First-principles data

1. V4C2AsSe (space group P-6m2), on the lattice of Ti4C2AsSe: DFT (PBEsol) calculated Eg 0.0 eV
2. KB3S5 (space group P1, No. 1), +1.2% uniaxial deformation along [010]: hybrid DFT (HSE06) calculated Eg 3.6 eV
3. Mg2CdZn3O6 (space group P3m1): N12 calculated Eg 1.7 eV
4. Ge2S3Te (space group Pmn21): hybrid DFT (HSE06) calculated Eg 0.0 eV
5. ScInS2 (space group P6_3/mmc, No. 194): LC-ωPBE calculated Eg 4.8 eV
6. Cd3PBrI2 (space group Pm): hybrid DFT (HSE06) calculated Eg 2.2 eV
7. MgPdTe (space group F-43m, No. 216): LAK calculated Eg 0.0 eV
8. Cd2SSe (space group R3m, No. 160), +3% (0001) biaxial strain, out-of-plane dimension fixed: HSEsol calculated Eg 1.4 eV
9. GaAlN2 (space group P4/mmm), at 12 GPa: DFT (PBEsol) calculated Eg 1.3 eV
10. In3As2 (space group P-3m1, No. 164): HSE03 calculated Eg 0.0 eV
11. MgZn2SeTeS (space group Cm, No. 8): hybrid DFT (HSE06) calculated Eg 2.1 eV
12. Co2NiGe2 (space group R3m, No. 160), uniaxial strain ∥ [11-20]: +1.6%, transverse dimensions constant: hybrid DFT (HSE06) calculated Eg 0.0 eV
13. MgO (space group P3m1, No. 156), in the ZnO lattice: hybrid DFT (HSE06) calculated Eg 5.2 eV [experiment: unstrained MgO (Fm-3m): band gap = 7.8 eV]
14. LaAg2Zn2 (space group Fmmm, No. 69): DFT (PBEsol) calculated Eg 0.0 eV
15. AgCu (space group R-3m), on the lattice of PtCu: optPBE-vdW calculated Eg 0.0 eV
16. Ba2AgAs (space group R-3m, No. 166): vdW-DF3-opt1 calculated Eg 0.6 eV
17. ZnO (space group F-43m, No. 216), -2.4% uniaxial deformation along [001]: PBEsol0 calculated Eg 3.0 eV [experiment: unstrained ZnO (zinc blende, F-43m): band gap = 3.27 eV]
18. CsLiS (space group R-3m, No. 166): DSH calculated Eg 2.9 eV
19. Ti2AuNiAl2 (space group P-6m2, No. 187): hybrid DFT (HSE06) calculated Eg 0.0 eV
20. TiGaSi (space group Cmcm, No. 63): hybrid DFT (HSE06) calculated Eg 0.0 eV
21. LaAuZn2Ge (space group Fmm2, No. 42): HSE12s calculated Eg 0.0 eV
22. Cs2ScAlTe4 (space group C2, No. 5), (001) plane strained biaxially by +1%: hybrid DFT (HSE06) calculated Eg 2.8 eV
23. MgTlO6Cl (space group P312, No. 149): DFT (PBEsol) calculated Eg 0.0 eV
24. C2INO (space group P-1, No. 2): TASK calculated Eg 3.0 eV